Simulation summary

Task: estimate the MACE-MPA-0 (machine-learned potential) result for MoP4TaV2 [No. 187].
Answer: c<sub>44</sub> 166.7 GPa

Q: What does SevenNet-l3i5 (machine-learned potential) give for Ti4CP [I-4m2]?
A: The c<sub>44</sub> is 26.89 GPa.

Q: What does Stillinger-Weber (force field) give for Hg5STe4 [R3m]?
A: The c<sub>44</sub> is 13.97 GPa, the Poisson's ratio from the Hill-averaged bulk and shear moduli is 0.350, the aggregate compressional wave velocity V<sub>P</sub> is 2.879 km/s, the transverse acoustic velocity v<sub>T</sub> in polycrystalline form is 1.384 km/s and the elastic-constant Debye temperature T<sub>D</sub> is 146.3 K.

Q: What does GFN1-xTB (tight binding) give for In2AlP3 [I-4m2]?
A: The c<sub>44</sub> is 35.61 GPa, the Poisson's ratio from the Hill-averaged bulk and shear moduli is 0.325, the Vickers hardness predicted by an empirical model is 4.204 GPa, the aggregate compressional wave velocity V<sub>P</sub> is 5.218 km/s, the transverse acoustic velocity v<sub>T</sub> in polycrystalline form is 2.659 km/s and the elastic-constant Debye temperature T<sub>D</sub> is 305.1 K.

Q: What does rigid-ion Morse (force field) give for ordered Sn<sub>0.5</sub>Si<sub>0.5</sub>O<sub>2</sub> [R-3m, no. 166]?
A: The c<sub>44</sub> is 17.24 GPa, the Poisson's ratio from the Hill-averaged bulk and shear moduli is 0.393, the aggregate compressional wave velocity V<sub>P</sub> is 7.021 km/s, the transverse acoustic velocity v<sub>T</sub> in polycrystalline form is 2.951 km/s and the elastic-constant Debye temperature T<sub>D</sub> is 351.8 K.

Task: estimate the PBEsol result for TlCuO [P4<sub>3</sub>22, no. 95].
Answer: c<sub>44</sub> 4.06 GPa

Task: estimate the r2SCAN result for KSn2AsBr2 [P-6m2].
Answer: c<sub>44</sub> 16.80 GPa, Poisson's ratio from the Hill-averaged bulk and shear moduli 0.321, aggregate compressional wave velocity V<sub>P</sub> 3.215 km/s, transverse acoustic velocity v<sub>T</sub> in polycrystalline form 1.652 km/s and elastic-constant Debye temperature T<sub>D</sub> 175.1 K

Q: What does PET-OMAD-S (machine-learned potential) give for ordered Rb<sub>0.5</sub>K<sub>0.5</sub>H [P4/mmm, no. 123]?
A: The c<sub>44</sub> is 8.45 GPa, the Poisson's ratio from the Hill-averaged bulk and shear moduli is 0.220, the aggregate compressional wave velocity V<sub>P</sub> is 3.550 km/s, the transverse acoustic velocity v<sub>T</sub> in polycrystalline form is 2.128 km/s and the elastic-constant Debye temperature T<sub>D</sub> is 242.4 K.

Task: estimate the PET-MAD-S 1.6 (machine-learned potential) result for Hg<sub>6</sub>SSe<sub>5</sub> [P3m1, no. 156] (with the lattice vectors of Cd<sub>6</sub>SSe<sub>5</sub>).
Answer: c<sub>44</sub> 10.45 GPa, Poisson's ratio from the Hill-averaged bulk and shear moduli 0.395, aggregate compressional wave velocity V<sub>P</sub> 3.016 km/s, transverse acoustic velocity v<sub>T</sub> in polycrystalline form 1.256 km/s and elastic-constant Debye temperature T<sub>D</sub> 139.0 K

Q: What does CHGNet 0.3.0 (machine-learned potential) give for GaP (gallium monophosphide) [R-3m, no. 166]?
A: The c<sub>44</sub> is 12.78 GPa, the Poisson's ratio from the Hill-averaged bulk and shear moduli is 0.372, the Vickers hardness predicted by an empirical model is 2.490 GPa, the aggregate compressional wave velocity V<sub>P</sub> is 4.504 km/s, the transverse acoustic velocity v<sub>T</sub> in polycrystalline form is 2.035 km/s and the elastic-constant Debye temperature T<sub>D</sub> is 247.7 K.
In experiments on GaP (F-43m), the Poisson's ratio is 0.31 (single crystal), the Knoop hardness is 8.34 GPa, the longitudinal speed of sound is 6.32 km/s (298 K) and the transverse speed of sound is 3.75 km/s. In experiments on GaP (cubic, F-43m), the Debye temperature is 460 K.

Task: estimate the PET-MAD-S 1.6 (machine-learned potential) result for Cs<sub>2</sub>FI [R-3m, no. 166].
Answer: c<sub>44</sub> 11.64 GPa

Q: What does PET-OMAD-S+D3(BJ) (machine-learned potential) give for wurtzite cadmium(II) selenide?
A: The c<sub>44</sub> is 11.34 GPa, the Poisson's ratio from the Hill-averaged bulk and shear moduli is 0.393, the aggregate compressional wave velocity V<sub>P</sub> is 3.544 km/s, the transverse acoustic velocity v<sub>T</sub> in polycrystalline form is 1.490 km/s and the elastic-constant Debye temperature T<sub>D</sub> is 166.7 K.
As measured, CdSe (P63mc) has a C44 of 13.4 GPa (hexagonal, single crystal, 298 K), a Poisson's ratio of 0.37, a longitudinal speed of sound of 3.86 km/s (single crystal, 300 K, piezoelectrically active mode), a transverse speed of sound of 1.622 km/s (polycrystal, 295 K, ultrasonic pulse-echo) and a Debye temperature of 180 K.

Q: What does PET-OMat-S (machine-learned potential) give for ordered Sn<sub>0.5</sub>Ge<sub>0.5</sub>Se<sub>0.5</sub>Te<sub>0.5</sub> [P4/mmm, no. 123]?
A: The c<sub>44</sub> is 13.37 GPa, the Poisson's ratio from the Hill-averaged bulk and shear moduli is 0.271, the aggregate compressional wave velocity V<sub>P</sub> is 3.646 km/s, the transverse acoustic velocity v<sub>T</sub> in polycrystalline form is 2.042 km/s and the elastic-constant Debye temperature T<sub>D</sub> is 223.1 K.

Q: What does PET-OMAD-S (machine-learned potential) give for wurtzite magnesium telluride?
A: The c<sub>44</sub> is 10.06 GPa, the Poisson's ratio from the Hill-averaged bulk and shear moduli is 0.358, the aggregate compressional wave velocity V<sub>P</sub> is 3.694 km/s, the transverse acoustic velocity v<sub>T</sub> in polycrystalline form is 1.739 km/s and the elastic-constant Debye temperature T<sub>D</sub> is 181.0 K.

Q: What does SevenNet-0+D3(BJ) (machine-learned potential) give for ordered AlSe<sub>0.5</sub>S<sub>0.5</sub> [R3m, no. 160]?
A: The c<sub>44</sub> is 5.42 GPa.

Q: What does PBE+U give for ordered Mg<sub>0.75</sub>Cd<sub>0.25</sub> [Pm-3m, no. 221] (with the lattice vectors of Mg<sub>3</sub>Tm)?
A: The c<sub>44</sub> is 6.80 GPa, the Poisson's ratio from the Hill-averaged bulk and shear moduli is 0.288, the aggregate compressional wave velocity V<sub>P</sub> is 2.872 km/s, the transverse acoustic velocity v<sub>T</sub> in polycrystalline form is 1.568 km/s and the elastic-constant Debye temperature T<sub>D</sub> is 173.7 K.
As measured, unstrained Mg0.75Cd0.25 (P63/mmc) has a Debye temperature of 290 K (measured at about half the Debye temperature).

Task: estimate the MACE-MPA-0 (machine-learned potential) result for NiCuSn2 [P3m1].
Answer: c<sub>44</sub> 47.12 GPa, Poisson's ratio from the Hill-averaged bulk and shear moduli 0.323, aggregate compressional wave velocity V<sub>P</sub> 4.048 km/s, transverse acoustic velocity v<sub>T</sub> in polycrystalline form 2.071 km/s and elastic-constant Debye temperature T<sub>D</sub> 261.6 K

Q: What does SevenNet-0 (machine-learned potential) give for ordered In<sub>0.5</sub>Ga<sub>0.5</sub>AlO<sub>3</sub> [R3, no. 146]?
A: The c<sub>44</sub> is 65.05 GPa, the Poisson's ratio from the Hill-averaged bulk and shear moduli is 0.309, the aggregate compressional wave velocity V<sub>P</sub> is 7.294 km/s, the transverse acoustic velocity v<sub>T</sub> in polycrystalline form is 3.834 km/s and the elastic-constant Debye temperature T<sub>D</sub> is 590.1 K.

Task: estimate the PBEsol result for GaBSb2 [P-4m2].
Answer: c<sub>44</sub> 54.97 GPa, Poisson's ratio from the Hill-averaged bulk and shear moduli 0.243, Vickers hardness predicted by an empirical model 6.740 GPa, aggregate compressional wave velocity V<sub>P</sub> 4.726 km/s, transverse acoustic velocity v<sub>T</sub> in polycrystalline form 2.754 km/s and elastic-constant Debye temperature T<sub>D</sub> 320.5 K

Q: What does PET-OMAD-S (machine-learned potential) give for Cd<sub>4</sub>ZnHgSe<sub>2</sub>Te<sub>4</sub> [P3m1, no. 156]?
A: The c<sub>44</sub> is 12.21 GPa.

Task: estimate the PET-MAD-S 1.6 (machine-learned potential) result for VSiC<sub>2</sub> [P3m1, no. 156].
Answer: c<sub>44</sub> 91.80 GPa, Poisson's ratio from the Hill-averaged bulk and shear moduli 0.271, aggregate compressional wave velocity V<sub>P</sub> 9.661 km/s, transverse acoustic velocity v<sub>T</sub> in polycrystalline form 5.414 km/s and elastic-constant Debye temperature T<sub>D</sub> 809.5 K

Task: estimate the PET-OMat-S (machine-learned potential) result for ordered Cd<sub>0.5</sub>Zn<sub>0.5</sub>Te [P-4m2, no. 115].
Answer: c<sub>44</sub> 23.67 GPa, Poisson's ratio from the Hill-averaged bulk and shear moduli 0.306, aggregate compressional wave velocity V<sub>P</sub> 3.334 km/s, transverse acoustic velocity v<sub>T</sub> in polycrystalline form 1.762 km/s and elastic-constant Debye temperature T<sub>D</sub> 183.1 K

Task: estimate the PET-MAD-S 1.6 (machine-learned potential) result for K<sub>2</sub>TaSbO<sub>6</sub> [P4/mmm, no. 123].
Answer: c<sub>44</sub> 107.0 GPa, Poisson's ratio from the Hill-averaged bulk and shear moduli 0.209, aggregate compressional wave velocity V<sub>P</sub> 7.444 km/s, transverse acoustic velocity v<sub>T</sub> in polycrystalline form 4.517 km/s and elastic-constant Debye temperature T<sub>D</sub> 638.2 K

Q: What does PET-MAD-S 1.6 (machine-learned potential) give for CuCoOSe [R3m, no. 160]?
A: The c<sub>44</sub> is 15.82 GPa, the Poisson's ratio from the Hill-averaged bulk and shear moduli is 0.359, the aggregate compressional wave velocity V<sub>P</sub> is 5.153 km/s, the transverse acoustic velocity v<sub>T</sub> in polycrystalline form is 2.413 km/s and the elastic-constant Debye temperature T<sub>D</sub> is 336.1 K.

Task: estimate the SevenNet-l3i5 (machine-learned potential) result for PbPtBr6 [R-3m] (remark: doubtful: it relaxed to a cell whose proportions differ from the given one's by over 8%).
Answer: c<sub>44</sub> 10.77 GPa, Poisson's ratio from the Hill-averaged bulk and shear moduli 0.331, aggregate compressional wave velocity V<sub>P</sub> 2.128 km/s, transverse acoustic velocity v<sub>T</sub> in polycrystalline form 1.069 km/s and elastic-constant Debye temperature T<sub>D</sub> 107.8 K

Task: estimate the r2SCAN result for Sn2SSe [P4/mmm].
Answer: c<sub>44</sub> 19.60 GPa

Task: estimate the PET-OMAD-S (machine-learned potential) result for ordered Sc<sub>0.25</sub>Ga<sub>0.5</sub>Al<sub>0.25</sub>N [P3m1, no. 156].
Answer: c<sub>44</sub> 53.95 GPa

Q: What does Stillinger-Weber (force field) give for Cd2SeTe [P-4m2]?
A: The c<sub>44</sub> is 28.75 GPa.

Task: estimate the MACE-MPA-0 (machine-learned potential) result for SmTiO<sub>2</sub>S [P4/mmm, no. 123].
Answer: c<sub>44</sub> 24.79 GPa, Poisson's ratio from the Hill-averaged bulk and shear moduli 0.343, aggregate compressional wave velocity V<sub>P</sub> 6.076 km/s, transverse acoustic velocity v<sub>T</sub> in polycrystalline form 2.968 km/s and elastic-constant Debye temperature T<sub>D</sub> 403.9 K

Task: estimate the r2SCAN result for In2GaSb3 [P3m1].
Answer: c<sub>44</sub> 22.24 GPa, Poisson's ratio from the Hill-averaged bulk and shear moduli 0.275, Vickers hardness predicted by an empirical model 3.685 GPa, aggregate compressional wave velocity V<sub>P</sub> 3.764 km/s, transverse acoustic velocity v<sub>T</sub> in polycrystalline form 2.098 km/s and elastic-constant Debye temperature T<sub>D</sub> 216.4 K

Q: What does PET-OMat-S (machine-learned potential) give for ordered Ga<sub>0.5</sub>Al<sub>0.5</sub>As [P4/mmm, no. 123]?
A: The c<sub>44</sub> is 20.73 GPa, the Poisson's ratio from the Hill-averaged bulk and shear moduli is 0.312, the aggregate compressional wave velocity V<sub>P</sub> is 4.712 km/s, the transverse acoustic velocity v<sub>T</sub> in polycrystalline form is 2.461 km/s and the elastic-constant Debye temperature T<sub>D</sub> is 306.7 K.

Task: estimate the PET-OMAD-S (machine-learned potential) result for BaSrHgP<sub>2</sub> [P3m1, no. 156].
Answer: c<sub>44</sub> 25.80 GPa